First-principles data

optPBE-vdW predicts that In$_2$AlNAs$_2$ (100) (I$\bar{4}$m2) (7.9 Å thin film) (remark: doubtful: it includes the strain energy of another functional's geometry) has an E$_{surf}$ of 0.69 J/m2.
r²SCAN+D3(BJ) gives Zr$_2$TaSe$_6$ (P$\bar{1}$) a unit-cell parameter a of 3.669 angstrom, a cell parameter along the b axis of 7.672 angstrom and a unit-cell edge length c of 8.432 angstrom.
r²SCAN+rVV10 gives Pb$_\text{Hg}$ in cinnabar-type mercury(II) selenide (1 in every 12 substituted) a substitutional energy of -0.39 eV.
HSE03 predicts that Sr$_3$Mg$_2$In$_9$ (C2/m) has a density of states within about 0.4 eV of the Fermi energy of 0.358 states/eV per atom.
hybrid DFT (HSE06) gives Cl substituting for Te (site 3 of 6) in a sheet of SnSb3Te6 (1 in 12) a density of states within about 0.4 eV of the Fermi energy of 0.274 states/eV per atom.
DFT (LDA) gives In$_\text{As}^{0}$ in In$_4$AsSb$_3$ (I$\bar{4}$2m) (32-site supercell, all Δμ = 0 relative to the elemental phases) (remark: doubtful: it includes the strain energy of another functional's geometry) a defect formation energy of 1.06 eV.
DFT-PBEsol gives Se$_\text{S}$ (4-fold site) in BaCe$_2$ZnS$_5$ (I4/mcm) (1 in every 20 substituted) a M$_{tot}$ per cell of 8 μ_B and a maximum site-projected spin moment of 0.900 μ_B.
DFT-PBEsol predicts that Mo$_4$Rh$_5$Zn (110) (P4/mmm) (5.8 Å thin film) has an E$_{surf}$ of 3.04 J/m2.
SOGGA gives Al$_\text{As}^{0}$ (site 4 of 4) in GaAl$_7$As$_4$Sb$_4$ (R3m) (48 atoms/cell) (remark: doubtful: the moment doesn't fit the electron count, so bands are partly filled on this k-mesh) a M$_{tot}$ per cell of 1.248 μ_B and a maximum site-projected spin moment of 0.081 μ_B.
revM06 gives O$_\text{i}^{0}$ in Ga$_5$P$_4$Sb (I$\bar{4}$) (30 atoms/cell) a calculated largest gap near E$_F$ of 3.336 eV and a calculated energy gap between occupied and unoccupied states of 3.336 eV.
DFT (r2SCAN) gives a neutral Se-on-Au antisite (6-fold site) in ScAuOSe (P21) (32-atom cell, from the pure elements) (remark: doubtful: it includes the strain energy of another functional's geometry) a defect formation energy of 0.47 eV.
DFT (r2SCAN) gives a neutral Zr vacancy (8-fold site) in Zr5In3 (P63/mcm) (32-atom cell, Zr-rich) a defect formation energy of 2.47 eV.
DFT (r2SCAN) predicts that Fe$_\text{Mn}$ in YCuMnTe$_3$ (Cmcm) (1 in every 6 substituted) (remark: doubtful: it includes the strain energy of another functional's geometry) has a substitutional energy of 1.19 eV.
DFT-PBEsol predicts that Mg$_3$PdGa$_2$Al$_3$ (P$\bar{6}$2m) has an atomic volume of 17.8 Å³/atom.
rMS-RPBEl predicts that the (10-11) surface of AlB2-type MgB2 (P6/mmm) (8.5 Å film) has a workfunction of 3.28 eV.
DFT-PBEsol predicts that a (100)-oriented surface of perovskite calcium ferrate(IV) (Pnma) (7.9 Å thin film) has a net magnetic moment μ of 0.68 μB/atom.
N12 gives Sc$_2$ZnGa (110) (Fm$\bar{3}$m) (4.7 Å thin film) (remark: doubtful) a density of states within about 0.2 eV of the Fermi energy of 1.225 states/eV per atom.
DFT-PBEsol predicts that IrIn$_2$ (I4/mcm) has a second-order elastic constant C$_{33}$ of 191.7 GPa, a second-order elastic constant C$_{44}$ of 47.55 GPa, a ν$_H$ of 0.327, an isotropic aggregate V$_P$ of 3.834 km s⁻¹, a polycrystalline shear wave velocity of 1.944 km s⁻¹ and a Debye temperature from elastic constants of 240.5 K.
PET-OMAD-S (machine-learned potential) predicts that CdSnPSb (Cc) has a bulk modulus B$_0$ of 51 GPa.
DFT-PBEsol predicts that a (001) thin film of TiGe (~9 Å thick, outermost Ti replaced by Zr) has an average nearest-neighbour interatomic distance of 2.579 angstrom, a geometric thickness (center to center of the outermost atoms) of 7.776 angstrom and a nearest-neighbour distance from a substitution site to the rest of the slab of 2.633 angstrom.
DFT (LDA) predicts that Sr$_\text{La}$ (7-fold site) in La$_5$YO$_9$ (P31m) (1 in every 10 substituted) has a M$_{tot}$ per cell of 0.918 μ_B and a maximum site-projected spin moment of 0.078 μ_B.
BEEF-vdW gives NbSe$_2$Cl$_2$ (P$\bar{1}$) an electron band mass of 1.29 mₑ.
DFT (r2SCAN) predicts that FeCo3Pt2Ni6 (Immm) has a D$_{calc}$ of 11.61 g cm⁻³, an average nearest-neighbour interatomic distance of 2.495 angstrom, a unit-cell parameter a of 3.582 angstrom, a cell parameter along the b axis of 7.296 angstrom, a unit-cell edge length c of 10.68 angstrom and a mean bond length at the Pt site for 12-fold coordination of 2.564 angstrom.
In the lab, Ga4Se3S (alloy, P-6m2) shows a highest zone-centre phonon of 324.9 cm⁻¹ (300 K, Raman scattering). MACE-MPA-0+D3(BJ) (machine-learned potential) gives Ga$_4$Se$_3$S (C2/m) (remark: without LO-TO splitting) an ω$_{max}$(Γ) of 311 1/cm.
vdW-DF3-opt2 gives Rh$_5$InAl$_4$ (101) (P4/mmm) (8.7 Å thin film) a workfunction of 4.17 eV.
DFT-PBEsol gives Cu$_3$NiV$_4$O$_{14}$ (P1) (remark: doubtful: the cell isn't fully relaxed) a maximum site-projected spin moment of 1.441 μ_B and a Cu$_2$V$_2$O$_7$–Ni$_2$V$_2$O$_7$ mixing energy (C2/c endmembers as reference) of -2.191 meV atom⁻¹.
hybrid DFT (HSE06) predicts that Na$_\text{Zr}$ (17-fold site) in Zr$_5$CSb$_3$ (P6$_3$/mcm) (1 in every 20 substituted) has a density of states within about 0.4 eV of the Fermi energy of 0.380 states/eV per atom.
r²SCAN+rVV10 predicts that Sb$_\text{Te}$ (site 5 of 6) in MgCd$_4$ZnTe$_6$ (P3m1) (x_Sb = 16.7%) (remark: doubtful) has a M$_{tot}$ per cell of 0.188 μ_B and a maximum site-projected spin moment of 0.071 μ_B.
hybrid DFT (HSE06) gives BaIrRhCu (R3m) a net magnetic moment μ of 0.32 μB/atom.
DFT (r2SCAN) predicts that VPd$_2$Ag (110) (P4/mmm) (7.8 Å thin film) has a workfunction of 4.50 eV.
DFT (r2SCAN) predicts that RuPt2CuAl2 (P-4m2) has a density of states within about 0.4 eV of the Fermi energy of 0.654 states/eV per atom.
DFT (r2SCAN) gives Mg$_4$NiO$_5$ (C2/m) a unit-cell parameter a of 9.830 angstrom, a cell parameter along the b axis of 2.971 angstrom and a unit-cell edge length c of 7.259 angstrom.